Calculated properties

Ga2TeS in P4/mmm, at 4 GPa by SCAN => volume 20.5 Å^3/atom
ScTiC2 in R-3m, -1% uniaxial strain along [0001] by DFT (PBEsol) => average transverse strain 0.306 %
GaScP2O8 in P-4, no. 81, (001) plane strained biaxially by +1% by DFT (PBEsol) (remark: doubtful) => hole effective mass mh* harmonically averaged over directions 5.444 m₀
WTe2, freestanding sheet, uniaxial ΔL/L0 = +4% along the in-plane direction orthogonal to a shortest lattice vector by DFT (PBE) => transverse in-plane strain ε_trans -1.682 %
NbTa2HfO8 in Imm2, no. 44, -1% [010] uniaxial strain by DFT (PBE) => DOS within ~0.4 eV of EF 0.379 states/eV per atom, energy relative to the unstrained structure 1.555 meV atom⁻¹, stress along the uniaxial loading direction (positive for tension) -3.614 GPa
alpha-CsCl, (001) plane strained biaxially by +1.5% by DFT-LDA => volume 31.7 Å^3/atom [experiment: unstrained CsCl (Pm-3m): volume = 34.84 Å³/atom (diffraction)]
Cu7AgO4 in C2/m, no. 12 by DFT (PBE) => volume 13.8 Å^3/atom
Sb2Se2Te in R3m by r²SCAN+D4 => calculated minimum direct band gap 0.308 eV
rock-salt PbSe in Fm-3m, at 2 GPa by DFT (PBEsol) => calculated electronic band gap 0.18 eV [experiment: PbSe (halite, Fm-3m) at ambient pressure: band gap = 0.26 eV (298 K)]
TiHfPb2O6 in Fm-3m, no. 225 by PBEsol0 (remark: doubtful: the step to a band edge, which was taken from another method's bands, may not hold here) => calculated minimum direct band gap 4.746 eV
rock-salt NaF by PBE+D3 => volume 12.4 Å^3/atom [experiment: volume = 12.44 Å³/atom (303 K, diffraction)]
Pb2AlNbO6 in P4/mmm by DFT (PBE) => formation energy from the elements -2.15 eV/atom
CdZn4Te5 in I-4m2, -0.5% uniaxial strain along [001] by DFT-LDA => average transverse strain 0.189 %
Al3GaSb2As2 in R3m, no. 160 by PET-OMAD-S (machine-learned potential) => lowest Γ-point phonon frequency excluding acoustic modes (imaginary reported as negative) 42.96 cm⁻¹
MnSe in P63/mmc, no. 194, (10-10) plane strained biaxially by +1.5%, remaining dimensions unchanged by DFT (PBEsol) => highest spin magnetic moment among all atomic sites 3.923 μB, energy relative to the unstrained structure 3.276 meV atom⁻¹, average in-plane normal stress (+ tensile, − compressive) 2.091 GPa
InScN2 in R-3m, no. 166, +4.5% [1-100] uniaxial strain by DFT (PBE) => electron effective mass m* 0.21 m₀